At the DFT (r2SCAN) level, BaWON$_{2}$ [No. 36] shows a computed band-gap energy of 1.3 eV.
At the r²SCAN+rVV10 level, wolframite-type manganese(II) molybdate [No. 13] shows a computed band-gap energy of 1.0 eV.
According to hybrid DFT (HSE06), KLaMg$_{4}$P$_{4}$ [No. 13] has a computed band-gap energy of 1.8 eV.
Measurements on LiCaAlF6 (P-31c) find an optical gap of 11.07 eV (VUV absorption edge at 112 nm). At the hybrid DFT (HSE06) level, lithium calcium hexafluoroaluminate (LiCaAlF$_{6}$) [No. 149] shows a computed band-gap energy of 9.9 eV.
At the hybrid DFT (HSE06) level, K$_{2}$NaVO$_{4}$ [No. 11] shows a computed band-gap energy of 5.6 eV.
According to hybrid DFT (HSE06), Ag$_{2}$SnBr$_{2}$F$_{4}$ [No. 139] has a computed band-gap energy of 0.1 eV.
According to hybrid DFT (HSE06), Sb2Te2S [R-3m] has a computed band-gap energy of 0.5 eV.
According to DFT (PBE), MgZn2-type GdOs$_{2}$ has a computed band-gap energy of 0.0 eV.
At the r²SCAN+D4 level, Cd$_{3}$SbSe$_{4}$I [No. 186] shows a computed band-gap energy of 2.2 eV.
According to DFT (PBE), IrCuB [No. 43] has a computed band-gap energy of 0.0 eV.
At the DFT (PBE) level, Sc$_{2}$V$_{3}$Si$_{4}$ [No. 14] shows a computed band-gap energy of 0.0 eV.
At the hybrid DFT (HSE06) level, lutetium sesquitelluride (Lu$_{2}$Te$_{3}$) [No. 167] shows a computed band-gap energy of 1.7 eV.
According to hybrid DFT (HSE06), Rb2MoO2S2 [C2/c] has a computed band-gap energy of 2.9 eV.
According to hybrid DFT (HSE06), Pb2BiSbO6 [R-3] has a computed band-gap energy of 3.0 eV.
According to hybrid DFT (HSE06), KAg$_{3}$S$_{2}$ [No. 12] has a computed band-gap energy of 1.1 eV.
According to hybrid DFT (HSE06), Na2FeSiS4 [I222] has a computed band-gap energy of 3.0 eV.
At the DFT (PBE) level, Sc$_{2}$TiB$_{5}$ [No. 63] shows a computed band-gap energy of 0.0 eV.
At the DD-r²SCANH with spin-orbit coupling level, aluminium iodate (Al(IO$_{3}$)$_{3}$) [No. 173] shows a computed band-gap energy of 6.0 eV.
According to hybrid DFT (HSE06), LiOH [P1] has a computed band-gap energy of 6.5 eV.
According to hybrid DFT (HSE06), PbSnF$_{6}$ [No. 148] has a computed band-gap energy of 6.7 eV.
According to DFT (PBE), CuS$_{6}$ [No. 5] has a computed band-gap energy of 1.4 eV.
At the hybrid DFT (HSE06) level, ordered CsSr$_{0.5}$Ca$_{0.5}$Bi [No. 26] shows a computed band-gap energy of 1.6 eV.
According to hybrid DFT (HSE06), NbTeIBr$_{2}$ [No. 13] has a computed band-gap energy of 1.3 eV.
According to r²SCAN+rVV10, PaOF$_{3}$ [No. 9] has a computed band-gap energy of 3.5 eV.
According to r²SCAN+rVV10, RuC3O3Br2 [C2/m] has a computed band-gap energy of 2.6 eV.
According to DFT (r2SCAN), RbCuF3 [Pm-3m] has a computed band-gap energy of 0.0 eV.
At the hybrid DFT (HSE06) level, K$_{2}$MgBeF$_{6}$ [No. 225] shows a computed band-gap energy of 10.1 eV.
At the r²SCAN+U level, FePdF6 [P4/mmm] shows a computed band-gap energy of 0.0 eV.
According to hybrid DFT (HSE06), Rb$_{2}$Hf$_{2}$O$_{5}$ [No. 12] has a computed band-gap energy of 5.1 eV.
According to DD-r²SCANH with spin-orbit coupling, CdB2O4 [P21/c] has a computed band-gap energy of 6.9 eV.
At the hybrid DFT (HSE06) level, NaMn$_{2}$ScO$_{6}$ [No. 26] shows a computed band-gap energy of 2.5 eV.
According to hybrid DFT (HSE06), CoMnSe$_{2}$ [No. 122] has a computed band-gap energy of 2.4 eV.